Computed values

MoTe2 (P-62c) by DFT-r2SCAN → calculated Eg (direct) 1.12 eV, calculated Eg^SOC 0.98 eV; vs observed: MoTe2 (2H hexagonal, P63/mmc): band gap 0.83 eV; MoTe2 (P63/mmc): smallest direct gap 1.06 eV (roughly, as the A exciton's energy, at an unstated temperature, by spectroscopic ellipsometry, on exfoliated multilayer flakes)
Tc4Cr4Mo4Si23 (#1) by DFT-HSE06 → calculated Eg (direct) 0.90 eV, calculated Eg^SOC 0.67 eV